First-principles data

formula, symmetry, system, method, remark, total magnetic moment per atom [μB per atom], measured
VMoN2, "R-3m, #166", keeping the TaMoN2 lattice, PBE, -, 0.3, -
MnNiZn2Te4, "Pmm2, #25", -, PBEsol, "doubtful: the k-mesh, or the interpolation on it, may be too coarse", 0.4, -
CoAu2Cu, "C2/m, #12", +6.75% [100]/[010] shear strain, WC, -, 0.4, -
rutile-type cobaltous fluoride, -, -, HSE06, -, 0.0, -
vanadium(IV) selenide (VSe2), -, freestanding sheet, PBEsol, doubtful, 0.1, -
scheelite-type yttrium chromate(V), -, +1% isotropic strain within the (001) plane, SCAN, -, 0.2, -
VSn2S6, "P-3m1, #164", "+3% [0001] uniaxial strain, lateral dimensions fixed", LDA, -, 0.1, -
L12-ordered Fe3Pt, -, +1.2% isotropic strain within the (001) plane, PBE, -, 2.1, unstrained Fe0.75Pt0.25 (Pm-3m): saturation moment per atom = 2.15 μB
Cr2OSeCl2, "Pmm2, #25", keeping the Cr2OSeBr2 lattice, rev-vdW-DF2, -, 1.0, -
RhCo3, "Cmmm, #65", +1.6% isotropic strain within the (010) plane, PBE, -, 1.4, -
CeLaCo2Si2, "P4mm, #99", -1% isotropic strain within the (001) plane, PBEsol, -, 0.2, -
LiCoFeF6, P321, -, PBE+U, -, 0.2, -
Sr2AgCrO4, P4/mmm, -, PBEsol, not the ground state, 0.5, -
manganese silicon nitride (MnSiN2), "Pna21, #33", -, LAK, -, 0.0, -
LaPrZn6Si4, "P6/mmm, #191", -2.4% isotropic strain within the (0001) plane, r²SCAN, -, 0.2, -
Cr3Si, Fm-3m, -, PBE, doubtful, 0.5, -
Cs3NaFe2F8, C2, -, PBE+U, -, 0.6, -
BiFeTa2O8, Cm, "+2% uniaxial strain along [010], other dimensions held", PBEsol, -, 0.4, -
Fe2Co4ZnSi, "R-3m, #166", -, PBE, -, 1.3, -
PdCuTi4, "P4/mmm, #123", -, PBE, -, 0.3, -
Mn3Fe3GaGe, "P4mm, #99", -, PBE, -, 1.5, -
LiCoF4, P21/c, -, r²SCAN, -, 0.0, -
cupric tungstate (CuWO4), "P-1, #2", -, HSE06, -, 0.2, -
MnFeCo6, "P4/mmm, #123", -, PBE, doubtful, 0.9, -